In the lab, YS (Fm-3m) shows a C44 of 30 GPa, a Poisson's ratio of 0.284 (NaCl type, polycrystal), a longitudinal speed of sound of 5.79 km/s (from the elastic constants, on a single crystal), a transverse speed of sound of 3.181 km/s (single crystal, isotropic average of ultrasonic single-crystal elastic constants) and a Debye temperature of 387 K (NaCl structure, from elastic constants, from measured elastic constants). LDA gives rock-salt YS (Fm-3m) a c44 of 26.49 GPa, a νH of 0.295, a polycrystalline P-wave velocity of 5.996 km s⁻¹, a transverse sound velocity vt of the polycrystalline aggregate of 3.232 km s⁻¹ and a ΘD (elastic) of 396.7 K.
PBEsol gives rock-salt CaS (Fm-3m, No. 225) (pressure: 3 GPa) a c44 of 33.82 GPa, a νH of 0.242, a polycrystalline P-wave velocity of 6.951 km s⁻¹, a transverse sound velocity vt of the polycrystalline aggregate of 4.055 km s⁻¹ and a ΘD (elastic) of 482.1 K.
PET-OMAD-S (machine-learned potential) predicts that ZnCdSSe (R3m, No. 160) has a c44 of 19.50 GPa, a νH of 0.334, a polycrystalline P-wave velocity of 4.168 km s⁻¹, a transverse sound velocity vt of the polycrystalline aggregate of 2.079 km s⁻¹ and a ΘD (elastic) of 242.6 K.
PBEsol predicts that B2 RuTi (Pm-3m, No. 221) (pressure: 9 GPa) has a c44 of 106.6 GPa, a νH of 0.294, a polycrystalline P-wave velocity of 7.008 km s⁻¹, a transverse sound velocity vt of the polycrystalline aggregate of 3.787 km s⁻¹ and a ΘD (elastic) of 527.0 K.
r2SCAN gives TiWMoNi (F-43m) a c44 of 98.14 GPa, a direction-averaged ωp of 4.694 eV, an orientationally averaged ρλ figure of merit of 7.032 10⁻¹⁶ Ω m², a νH of 0.343, a polycrystalline P-wave velocity of 5.494 km s⁻¹ and a transverse sound velocity vt of the polycrystalline aggregate of 2.687 km s⁻¹.
PBEsol gives antifluorite Rh2P a c44 of 55.39 GPa, a νH of 0.333, a polycrystalline P-wave velocity of 6.351 km s⁻¹, a transverse sound velocity vt of the polycrystalline aggregate of 3.178 km s⁻¹ and a ΘD (elastic) of 442.9 K.
PBEsol predicts that GaPdLi2 (F-43m, No. 216) has a c44 of 57.52 GPa and a νH of 0.320.
MACE-MPA-0 (machine-learned potential) gives RbN2 (I4/mmm) (on the lattice of RbO2) a c44 of 3.89 GPa and a νH of 0.347.
PBEsol gives B2NAs (P-4m2, No. 115) (+1% (001) biaxial strain) a c44 of 187.7 GPa, a strain energy of 2.474 meV per atom, an average in-plane normal stress (+ tensile, − compressive) of 4.253 GPa, a νH of 0.164, a polycrystalline P-wave velocity of 9.355 km s⁻¹ and a transverse sound velocity vt of the polycrystalline aggregate of 5.929 km s⁻¹.
In the lab, Ru (P63/mmc) at ambient pressure shows a longitudinal speed of sound of 6.78 km/s (single crystal, 295 K) and a transverse speed of sound of 3.93 km/s (single crystal, 295 K). In the lab, Ru (hcp, P63/mmc) at ambient pressure shows a Poisson's ratio of 0.251. In the lab, Ru (hexagonal, P63/mmc) at ambient pressure shows a C44 of 189.2 GPa (single crystal, 293 K, ultrasonic) and a Debye temperature of 600 K. PET-OMAD-S (machine-learned potential) gives hcp Ru (pressure: 3 GPa) a c44 of 179.5 GPa, a νH of 0.255, a polycrystalline P-wave velocity of 6.877 km s⁻¹, a transverse sound velocity vt of the polycrystalline aggregate of 3.943 km s⁻¹ and a ΘD (elastic) of 551.9 K.
PBEsol gives GaBP2 (P3m1) (-1% biaxial strain in the (0001) plane) a c44 of 66.67 GPa, a strain energy of 2.822 meV per atom, an average in-plane normal stress (+ tensile, − compressive) of -2.650 GPa, a νH of 0.215, a polycrystalline P-wave velocity of 7.729 km s⁻¹ and a transverse sound velocity vt of the polycrystalline aggregate of 4.655 km s⁻¹.
PBEsol gives rock-salt CaTe (pressure: 1.5 GPa) a c44 of 18.83 GPa, a νH of 0.253, a polycrystalline P-wave velocity of 4.247 km s⁻¹, a transverse sound velocity vt of the polycrystalline aggregate of 2.441 km s⁻¹ and a ΘD (elastic) of 259.5 K.
Experiment gives Au (Fm-3m) a C44 of 42.4 GPa (cubic, single crystal, 298 K, adiabatic), a plasma energy of 8.9 eV (Drude fit with constant interband permittivity), a Poisson's ratio of 0.44 (fcc), a longitudinal speed of sound of 3280 m/s and a transverse speed of sound of 1200 m/s, or 1.2 km/s (293 K, hard drawn). r2SCAN gives fcc Au a c44 of 26.10 GPa, a direction-averaged ωp of 9.128 eV, an orientationally averaged ρλ figure of merit of 8.539 10⁻¹⁶ Ω m², a νH of 0.443, a polycrystalline P-wave velocity of 3.095 km s⁻¹ and a transverse sound velocity vt of the polycrystalline aggregate of 0.991 km s⁻¹.
PET-OMat-S (machine-learned potential) predicts that InScN2 (R3m) has a c44 of 36.74 GPa, a νH of 0.334, a polycrystalline P-wave velocity of 6.125 km s⁻¹, a transverse sound velocity vt of the polycrystalline aggregate of 3.060 km s⁻¹ and a ΘD (elastic) of 411.1 K.
Measurements on Be2B (Fm-3m) find a longitudinal speed of sound of 12.7 km/s (ceramic, contains BeO and BeB2 impurities, some porosity) and a transverse speed of sound of 8 km/s (ceramic, contains BeO and BeB2 impurities, some porosity). PBE gives antifluorite Be2B (Fm-3m) a c44 of 132.1 GPa, a νH of 0.192, a polycrystalline P-wave velocity of 12.17 km s⁻¹, a transverse sound velocity vt of the polycrystalline aggregate of 7.516 km s⁻¹ and a ΘD (elastic) of 1236 K.
r2SCAN predicts that GaNi (Pm-3m, No. 221) (constrained to the RuGa lattice) has a c44 of 46.57 GPa, a maximum site-projected spin moment of 0.000 μB, a direction-averaged ωp of 6.772 eV, an orientationally averaged ρλ figure of merit of 7.627 10⁻¹⁶ Ω m², a νH of 0.364 and a polycrystalline P-wave velocity of 4.032 km s⁻¹.
r2SCAN predicts that LaSe (Fm-3m, No. 225) (constrained to the LaS lattice) has a c44 of 14.19 GPa, a direction-averaged ωp of 5.981 eV, an orientationally averaged ρλ figure of merit of 11.28 10⁻¹⁶ Ω m² and a νH of 0.343.
Experimentally, CdSe (P63mc) at ambient pressure has a C44 of 13.17 GPa (single crystal, 298 K), a Poisson's ratio of 0.37, a longitudinal speed of sound of 3.68 km/s (polycrystal, 295 K, ultrasonic pulse-echo) and a Debye temperature of 181 K. Experimentally, CdSe (hexagonal, class 6mm, P63mc) at ambient pressure has a transverse speed of sound of 1540 m/s, or 1.54 km/s (piezoelectrically stiffened shear mode v4D). PET-OMAD-S (machine-learned potential) predicts that wurtzite CdSe (pressure: 1 GPa) has a c44 of 11.73 GPa, a νH of 0.389, a polycrystalline P-wave velocity of 3.582 km s⁻¹, a transverse sound velocity vt of the polycrystalline aggregate of 1.526 km s⁻¹ and a ΘD (elastic) of 169.9 K.
PET-OMAD-S (machine-learned potential) gives GaAl3N4 (P-4m2, No. 115) a c44 of 157.6 GPa, a νH of 0.257, a theoretical Vickers hardness (Hv, empirical model) of 16.68 GPa, a polycrystalline P-wave velocity of 9.187 km s⁻¹, a transverse sound velocity vt of the polycrystalline aggregate of 5.252 km s⁻¹ and a ΘD (elastic) of 788.2 K.
MACE-MPA-0 (machine-learned potential) gives Pt2GeSi (P4mm) a c44 of 50.94 GPa, a νH of 0.352, a polycrystalline P-wave velocity of 4.392 km s⁻¹, a transverse sound velocity vt of the polycrystalline aggregate of 2.100 km s⁻¹ and a ΘD (elastic) of 283.3 K.
PBE predicts that NaCl-type ScSb has a c44 of 23.85 GPa, a direction-averaged ωp of 2.841 eV, an orientationally averaged ρλ figure of merit of 41.23 10⁻¹⁶ Ω m², a νH of 0.270, a polycrystalline P-wave velocity of 4.585 km s⁻¹ and a transverse sound velocity vt of the polycrystalline aggregate of 2.572 km s⁻¹.
PBEsol gives CdY (Pm-3m, No. 221) a c44 of 46.97 GPa, a νH of 0.294, a polycrystalline P-wave velocity of 3.977 km s⁻¹, a transverse sound velocity vt of the polycrystalline aggregate of 2.147 km s⁻¹ and a ΘD (elastic) of 243.7 K.
PBEsol predicts that BiSr2 (I4/mmm, No. 139) has a c44 of 17.00 GPa, a νH of 0.209, a polycrystalline P-wave velocity of 3.092 km s⁻¹, a transverse sound velocity vt of the polycrystalline aggregate of 1.876 km s⁻¹ and a ΘD (elastic) of 183.7 K.
PBEsol gives BiPdMg (F-43m, No. 216) a c44 of 28.58 GPa, a νH of 0.344, a polycrystalline P-wave velocity of 3.718 km s⁻¹, a transverse sound velocity vt of the polycrystalline aggregate of 1.812 km s⁻¹ and a ΘD (elastic) of 215.8 K.